Calculated properties

compound  space group  system  method  remark  mean atomic volume [Å^3/atom]  experiment
AlMn2W  Fm-3m  -  PW91  -  13  -
CuPt-ordered AlGaAs2  -  -  GFN1-xTB (tight binding)  -  23  -
InB5P6  Amm2  -  GFN1-xTB (tight binding)  -  18  -
VNb4TaN6  P4/mmm  -  GGA-PBEsol  -  10  -
Ti3NbO8  C222  -  SevenNet-0 (machine-learned potential)  -  12  -
CeAg2Si2  I4/mmm  -  GGA-PBEsol  -  18  volume 19.19 Å³/atom (diffraction)
ZrTi3O8  Cmmm  -0.8% biaxial strain in the (010) plane  rigid-ion Morse (force field)  -  11  -
HfZrN2  P-6m2  -  r²SCAN  -  12  -
In2Ga5As7  P1  -1.2% biaxial strain in the (100) plane  GGA-PBE  doubtful: it relaxed to a cell whose proportions differ from the given one's by over 8%  25  -
SiGe  R-3m  biaxially strained by +3% in the (10-10) plane  LAK  -  23  -
TiZrGe2  P-6m2  initialized in the P-6m2 phase  GGA-PBE  -  19  -
SbNbO4  P-1  -  GGA-PBEsol  doubtful: it relaxed to a cell whose proportions differ from the given one's by over 8%  14  SbNbO4 (Pna21): volume 13.47 Å³/atom (diffraction)